| compound | space group | system | functional | remark | result | lab value |
|---|---|---|---|---|---|---|
| orthorhombic Ba3Cu2Fe2O5Se2 | Fmmm | copper-site zinc (Zn(Cu)), 1 out of 4 | r2SCAN+rVV10 | not the ground state | electronic DOS in a window of about ±0.4 eV centered on the Fermi energy 0.178 states/eV per atom; spin polarisation in the vicinity of the Fermi level -75.36 %; net spin magnetic moment per cell 18.83 Bohr magnetons; highest spin moment of any atom 3.775 Bohr magnetons | - |
| rhombohedral RbNa2Au3BiSb | R3m | - | SevenNet-l3i5+D3(BJ) (machine-learned potential) | - | vt (polycrystal) 1.156 km s⁻¹; Debye temperature from elastic wave velocities 129.1 K | - |
| monoclinic MgZn2O3 | Cc | oxygen-site sulfur (S(O)) (site 1 of 3), 1 out of 18 | hybrid DFT (HSE06) | - | computed width of the largest electronic gap close to EF 2.947 eV; computed gap between the highest occupied and lowest unoccupied levels 2.947 eV | MgZn2O3 (alloy, P63mc): band gap = 3.99 eV (film, optical transmission) |
| rhombohedral Ru2Ni3Cu2(11-20) surface | R-3m | t_film = 3.9 Å | DFT (PBEsol) | - | electronic DOS in a window of about ±0.2 eV centered on the Fermi energy 1.448 states/eV per atom; spin polarisation in the vicinity of the Fermi level -44.33 %; highest spin moment of any atom 0.802 Bohr magnetons | - |
| monoclinic V3Co7 | C2/m | - | DFT (LDA) | doubtful: it includes the strain energy of another functional's geometry | E_f -0.24 eV per atom | - |
| hexagonal Ti3Pd3Ge2Si(10-10) surface | P-62m | t_film = 17.0 Å | hybrid DFT (HSE06) | - | electronic DOS in a window of about ±0.2 eV centered on the Fermi energy 0.359 states/eV per atom | - |
| rhombohedral Mg4PdZn2 | R-3m | magnesium-site manganese (Mn(Mg)) (7-fold site), 1 out of 16 | MS-B86bl | - | electronic DOS in a window of about ±0.4 eV centered on the Fermi energy 0.344 states/eV per atom; spin polarisation in the vicinity of the Fermi level -8.44 %; net spin magnetic moment per cell 4.222 Bohr magnetons; highest spin moment of any atom 4.052 Bohr magnetons | - |
| tetragonal RhNiCu2 | I-4m2 | - | hybrid DFT (HSE06) | doubtful: it includes the strain energy of another functional's geometry | E_f 0.01 eV per atom | - |
| monoclinic Y5SbSe4 | C2/m | selenium-site chlorine (Cl(Se)) (site 2 of 2), 1 out of 20 | r2SCAN+SOC | - | electronic DOS in a window of about ±0.4 eV centered on the Fermi energy 0.476 states/eV per atom | - |
| tetragonal Mg3Pt12Ge | P4/mmm | neutral platinum vacancy (V(Pt)) (site 3 of 5), 32-atom supercell | hybrid DFT (HSE06) | - | electronic DOS in a window of about ±0.4 eV centered on the Fermi energy 0.523 states/eV per atom | - |
| tetragonal BaAlSiF(100) surface | P4/nmm | t_film = 8.4 Å | GW (G0W0@r2SCAN) | - | computed band gap Eg 1.07 eV | - |
| monoclinic Ge4HfSnO8 | P2/m | - | hybrid DFT (HSE06) | - | lattice parameter along the a axis 7.356 angstrom; b lattice parameter 3.121 angstrom; unit-cell edge length c 9.030 angstrom | - |
| orthorhombic Tl2Cu2SnSe4(110) surface | Fmm2 | t_film = 16.0 Å | SOGGA | - | ionization potential 5.10 eV | - |
| orthorhombic MoRu3Ni2(010) surface | Amm2 | t_film = 8.0 Å | DFT (r2SCAN) | doubtful: it includes the strain energy of another functional's geometry | surface energy γ 2.92 J/m2 | - |
| monoclinic CdSr2Ca2O5 | Cm | - | DFT (r2SCAN) | - | mean atomic volume 15.0 Å^3/atom | - |
| YMnPdSi2 | - | (100)-oriented film, around 8 Å in thickness | DFT (PBEsol) | - | WF 4.21 eV | - |
| Zr6C5O | C2/m | (010) surface, 4.9 Å film | DFT (r2SCAN) | - | electronic DOS in a window of about ±0.2 eV centered on the Fermi energy 0.494 states/eV per atom | - |
| cubic Ti4Mn16AlGa3 | P-43m | - | DFT (PBEsol) | - | net spin moment 0.01 Bohr magnetons per atom | - |
| monoclinic CdHgZn3Te5 | Cm | neutral mercury interstitial (Hg(i)), 30-atom supercell | hybrid DFT (HSE06) | - | computed width of the largest electronic gap close to EF 0.741 eV; computed gap between the highest occupied and lowest unoccupied levels 0.741 eV | - |
| monoclinic Hf2Pt2Se3Te5 | Cm | tellurium-site antimony (Sb(Te)) (site 4 of 5), Sb doping level: 10% | r2SCAN+rVV10 | - | lattice parameter along the a axis 24.77 angstrom; b lattice parameter 3.884 angstrom; unit-cell edge length c 6.723 angstrom; ⟨dNN⟩ (dopant site, 3-fold coordination) 2.893 angstrom; volume change per atom -1.937 % | - |
| orthorhombic NbWMo2(100) surface | Immm | t_film = 9.5 Å | DFT (r2SCAN) | - | surface energy γ 3.66 J/m2 | - |
| YInV2O8 | I-4m2 | - | TM | - | conduction-band effective mass 1.75 m_e | - |
| monoclinic TiVO4(010) surface | P2_1/m | t_film = 5.5 Å | hybrid DFT (HSE06) | - | surface energy γ 0.36 J/m2 | - |
| hexagonal Sc3Pd2Zn3(10-10) surface | P-62m | t_film = 6.0 Å | r2SCAN+D3(BJ) | - | surface energy γ 1.85 J/m2 | - |